Crystal  Space group  System  Theory  Result  expt.
Ba2BiRhN2  Cmmm  no spin  r2SCAN+rVV10  shear modulus 26.6 GPa; Young's modulus 68.7 GPa  -
Ca$_2$BC$_2$N$_2$(CN)  P1  -  DFT (r2SCAN)  density 2.00 g/cm³; energy above competing phases 516 meV/atom; cohesive energy 5.68 eV/atom  -
Sr$_2$Br$_3$  R3  -  HSEsol  volume 37.0 Å³/atom  -
TlSc2F7  I4/mmm  -  DFT (r2SCAN)  density 5.22 g/cm³; energy above competing phases 108 meV/atom; cohesive energy 5.32 eV/atom  -
NaVWCl$_6$  P312  double counting: following, kelvin: 600  PBEsol+DMFT at 600 K  magnetic ions' share of the states at the poorer edge of the gap by DMFT, taken as 0 if there is no gap or a wide band sets it 0.0 %  -
TiCl$_3$ (titanium trichloride)  C2/m  -  r2SCAN+U+rVV10  largest atomic moment 0.82 μB; magnetisation 0.00 T; lead of parallel spins over the best other order -5 meV per magnetic atom  -
Mn4GeSe2  I4/mmm  -  DFT (r2SCAN)  density 4.92 g/cm³; energy above competing phases 46 meV/atom; cohesive energy 3.69 eV/atom  -
Cs3BiBr6  P21/c  -  DFT (PBE)  volume 47.1 Å³/atom  -
CoCrO$_4$ (cobalt chromate)  Cmmm  -  r2SCAN+U  energy of formation -1.48 eV/atom  -
Ba$_4$Ac$_2$GeTe$_5$  P$\bar{3}$m1  -  r2SCAN+rVV10  energy above competing phases 36 meV/atom; cohesive energy 4.62 eV/atom  -
LaICl3  P21/m  -  r2SCAN+rVV10  net moment 0.00 μB/atom  -
TaNbP2  Imm2  -  DFT (r2SCAN)  net moment 0.00 μB/atom  -
Y$_2$MnCrO$_6$  P2$_1$/c  -  r2SCAN+U  density 5.70 g/cm³  -
NH4H2PS2  Cmme  -  r2SCAN+D4  volume 12.3 Å³/atom  -
CdZnS$_2$  I$\bar{4}$2d  -  r2SCANh  calculated least direct gap 2.61 eV; density 4.52 g/cm³; energy above competing phases 8 meV/atom  -
Li$_2$CdSi  R$\bar{3}$m  -  DFT (r2SCAN)  shear modulus 38 GPa; Young's modulus 91 GPa  -
Ca$_2$IrO$_4$  Pbam  -  DFT (r2SCAN)  volume 12.4 Å³/atom  Ca2IrO4 (P-62m): volume 11.70 Å³/atom (diffraction)
MgCoFeO$_4$  Imma  -  hybrid DFT (HSE06)  calculated least direct gap 2.10 eV; density 4.68 g/cm³; energy above competing phases 70 meV/atom  -
Os4Be2Si3  Amm2  -  DFT (r2SCAN)  volume 11.8 Å³/atom  -
antifluorite Be$_2$Si  -  -  DFT (r2SCAN)  volume 12.3 Å³/atom  -
NaScF$_4$ (sodium scandium tetrafluoride)  I4$_1$/a  -  hybrid DFT (HSE06)  calculated band gap 8.66 eV  -
TlMnF$_4$  C2/c  -  r2SCAN+U  density 6.10 g/cm³; energy above competing phases -28 meV/atom  -
BaAl$_2$  Imma  -  DFT (PBE)  energy of formation -0.25 eV/atom  -
SBr$_2$ (sulfur dibromide)  Cc  -  rev-vdW-DF2  net moment 0.00 μB/atom  -